With DFT-PBEsol, we obtain for orthorhombic niobium pentoxide (Nb2O5) in Pmma, #51 a calculated band gap of 1.34 eV. Experiment gives Nb2O5 (phase not stated) a band gap of 3.48 eV.
Calculations on hexagonal VPd3 in P6_3/mmc, #194 with DFT (r2SCAN) yield a density of states within about 0.2 eV of the Fermi level of 0.686 states/eV per atom, a spin polarisation near the Fermi level of 61.14 %, a shear modulus (Hill average) of 61.79 GPa, a Young's modulus (Hill average) of 166.0 GPa, an elastic constant C11 of 266.6 GPa and an elastic constant C12 of 127.0 GPa. In the lab, VPd3 (I4/mmm) shows a shear modulus of 75.5 GPa (ultrasonic sound velocities at 10 MHz).
Calculations on tetragonal WMn2Ge in P4/mmm, #123 (under biaxial strain of +1.5% in the (001) plane) with DFT (r2SCAN) yield a lattice constant a of 3.020 Å, a lattice constant c of 5.617 Å, a density of 11.87 g/cm³, a mean distance to the nearest neighbour of 2.551 Å, a shortest distance from Mn to its first shell of neighbours of 2.546 Å and a longest distance from Mn to its first shell of neighbours of 3.020 Å.
With PET-OMat-S (machine-learned potential), we obtain for trigonal TiWAlC in P-3m1, #164 an elastic constant C44 of 117.9 GPa, a Poisson's ratio (Hill average) of 0.221, a longitudinal speed of sound in a polycrystal of 6.099 km/s, a transverse speed of sound in a polycrystal of 3.650 km/s and an elastic Debye temperature of 502.0 K.